First-principles data

compound; symmetry; system; functional; remark; result; observed
(11-20) trigonal GeSi3 surface; #156; hydrogen-terminated film, 5.8 Å thick; PBE0@PBE; -; valence band maximum below the vacuum level 5.89 eV; -
diamond-cubic Ge; Fd-3m; (111) surface, 16.6 Å film, hydrogen-capped; r²SCAN; -; EA 4.12 eV; -
rhombohedral CuAgSrSi; #160; -; PET-MAD-S 1.6 (machine-learned potential); -; "elastic stiffness constant C44 22.22 GPa; Poisson's ratio νH in the Hill approximation 0.280; longitudinal acoustic velocity (polycrystalline average) 4.183 km s⁻¹; speed of sound (shear waves, polycrystal) 2.314 km s⁻¹; elastic Debye temperature θD 276.3 K"; -
(0 1 0) orthorhombic SnGaCa2 surface; #38; 6.8 Å thick layer; GGA-PBEsol; -; "average nearest-neighbor distance 2.911 Å; z_max − z_min of the slab's atomic positions 4.736 Å; minimum interatomic distance 2.674 Å"; -
Cu3SbSe4; I-42m; -; r²SCAN; -; "cell parameter a 5.664 Å; lattice constant c 11.29 Å; crystal density 5.761 g/cc; average nearest-neighbor distance 2.426 Å; minimum interatomic distance 2.398 Å"; a = 5.631, c = 11.23 Å (permingeatite, natural mineral, minor As on Sb site), density 6 g/cm³ (298 K, pycnometric)
trigonal Rb2Sb2Al2O7; #164; -; PBE0@PBE; -; theoretical band gap 5.42 eV; -
ZrTiO4; P21; (001) surface, 5.1 Å film; r²SCAN; -; theoretical band gap 3.00 eV; bulk ZrTiO4 (alloy, Pbcn): band gap 3.65 eV (diffuse reflectance at room temperature)
CaCdF4; Pmmn; (100) surface, 7.8 Å film; GGA-PBE; -; specific surface energy 0.53 J m⁻²; -
monoclinic AlPt2Mg; #4; -; r²SCAN; -; E_f -0.95 eV/atom; -
ZrSn2S5Se; P3m1; P substituting for Se, 1 in 4; r2SCAN+D3(BJ); -; "cell parameter a 3.674 Å; lattice constant c 17.98 Å; average distance from the impurity site to the 3 nearest atoms 2.620 Å; ΔV_atom/V_atom -0.430 %"; -
(0 0 1) rock-salt RbF surface; #225; 14.4 Å thick layer; GGA-PBEsol; doubtful; theoretical min. direct gap 5.564 eV; bulk RbF (Fm-3m): optical gap 9.5 eV (lowest absorption peak)
rhombohedral MoSeTe; #160; 2D sheet, 4-layer slab; PBE+D3(BJ); doubtful; electron work function 5.39 eV; -